Q: What does r²SCAN give for K2CdGeO4 (I-4)?
A: The mean electron effective mass is 0.41 m_e.

Q: What does SevenNet-0 (machine-learned potential) give for 9R perovskite BaSiO3?
A: The elastic constant C44 is 56.02 GPa, the Poisson's ratio (Hill average) is 0.264, the longitudinal speed of sound in a polycrystal is 6.109 km/s, the transverse speed of sound in a polycrystal is 3.460 km/s and the elastic Debye temperature is 496.8 K.

Q: What does PBEsol give for TaNbMn (Imma, orthorhombic) (no spin)?
A: The calculated band gap is 0.00 eV.

Task: estimate the vdW-DF2 result for RuIr4Si5 (Cmmm, orthorhombic) (on the lattice of RuCo4Si5).
Answer: density of states within about 0.2 eV of the Fermi level 0.572 states/eV per atom

Q: What does PBEsol give for Cu2ZnGeSTe3 (Cm, monoclinic)?
A: The density of states within about 0.2 eV of the Fermi level is 0.077 states/eV per atom.

Task: estimate the PET-OMat-S (machine-learned potential) result for RuRhCo2Al4 (I4/mmm, tetragonal).
Answer: shear modulus (Hill average) 113.2 GPa, Young's modulus (Hill average) 281.4 GPa, elastic constant C11 336.9 GPa, elastic constant C12 88.59 GPa, elastic constant C13 116.1 GPa and elastic constant C33 327.5 GPa

Task: estimate the HSE06+D3 result for C6H17SbN2O5 (P-1, triclinic) (on the lattice of C6H17AsN2O5) (remark: doubtful).
Answer: hole mass (harmonic mean over directions) 7.180 m_e

Q: What does HSE06 give for Ba2PbTiO6 (Fm-3m) (+3% biaxial strain in the (001) plane, other dimensions held)?
A: The calculated band gap is 2.34 eV.

Q: What does PBEsol give for PbMg7S6Se2 (P3m1)?
A: The formation energy is -1.20 eV/atom.

Q: What does PBEsol give for Si3Bi4 (P-43m)?
A: The longitudinal speed of sound in a polycrystal is 3.058 km/s, the transverse speed of sound in a polycrystal is 1.584 km/s and the elastic Debye temperature is 169.1 K.

Task: estimate the PBEsol result for CoPd3Pt3 (R3m, rhombohedral) (spins alternating (0001) planes).
Answer: calculated band gap 0.00 eV

Q: What does SCAN give for ZrMnGe (I4/mmm, tetragonal) (+1.5% uniaxial strain along [001]) (remark: doubtful)?
A: The volume is 16.5 Å³/atom.

Task: estimate the LDA result for UOsGa5 (P4/mmm, tetragonal).
Answer: net magnetic moment 0.00 μB/atom

Q: What does r²SCAN give for Y6WO12 (R-3, rhombohedral) (at 12 GPa)?
A: The onset of strong absorption (10 per μm) is 4.080 eV, the reflectance at 589 nm is 13.70 %, the refractive index at 589 nm is 2.175, the extinction coefficient at 589 nm is 0.000, the refractive index at 193 nm is 2.345 and the extinction coefficient at 193 nm is 0.286.

Task: estimate the rev-vdW-DF2 result for MnTe2 (Cmce, orthorhombic) (+1.6% biaxial strain in the (001) plane, other dimensions held).
Answer: density of states within about 0.2 eV of the Fermi level 0.736 states/eV per atom, spin polarisation near the Fermi level -13.09 %, largest spin moment on one atom 3.002 μB, magnetocrystalline anisotropy (positive for an easy axis) 0.791 meV/atom, magnetocrystalline anisotropy per volume (positive for an easy axis) 4.789 MJ/m³ and orbital moment of the most magnetic element 0.075 μB
Measurements on unstrained MnTe2 (pyrite, Pa-3) find an ordered moment of 5 μB (for Mn).

Task: estimate the PET-OMat-S+D3(BJ) (machine-learned potential) result for Cd8SeTe7 (Pmm2).
Answer: shear modulus (Hill average) 11.86 GPa, Young's modulus (Hill average) 32.43 GPa, Poisson's ratio (Hill average) 0.367, longitudinal speed of sound in a polycrystal 3.138 km/s, transverse speed of sound in a polycrystal 1.439 km/s and elastic Debye temperature 149.2 K

Q: What does vdW-DF3-opt2 give for Ge2CdO2I2 (C2/m, monoclinic)?
A: The volume is 22.9 Å³/atom.

Q: What does r²SCAN give for Mg2Sn2HgTe5 (P1) (on the lattice of Cd2Sn2HgTe5)?
A: The calculated band gap is 0.00 eV.

Task: estimate the HSE06 result for Bi2Si3O9 (P63/m, hexagonal) (+0.75% biaxial strain in the (10-10) plane).
Answer: calculated band gap 5.07 eV

Task: estimate the r²SCAN result for NbAg3 (P4/nmm).
Answer: density of states within about 0.2 eV of the Fermi level 0.476 states/eV per atom

Task: estimate the MACE-MPA-0 (machine-learned potential) result for IrCo2Pd2 (P4/n, tetragonal).
Answer: lowest optical phonon at the zone centre (negative if imaginary) 66.07 cm⁻¹

Task: estimate the r²SCAN result for NiPtCuAl3 (Pmm2) (at 5 GPa).
Answer: density of states within about 0.2 eV of the Fermi level 0.397 states/eV per atom

Task: estimate the PET-MAD-S 1.6+D3(BJ) (machine-learned potential) result for CO2 (P42/mnm, tetragonal) (at 1 GPa).
Answer: volume 13.0 Å³/atom
Experiment gives CO2 (Pa-3) at ambient pressure a volume of 14.82 Å³/atom (150 K, diffraction).

Q: What does PET-OMAD-S (machine-learned potential) give for HfZr2Mg3 (I4/mmm, tetragonal) (remark: without LO-TO splitting)?
A: The highest zone-center phonon frequency is 277 cm-1.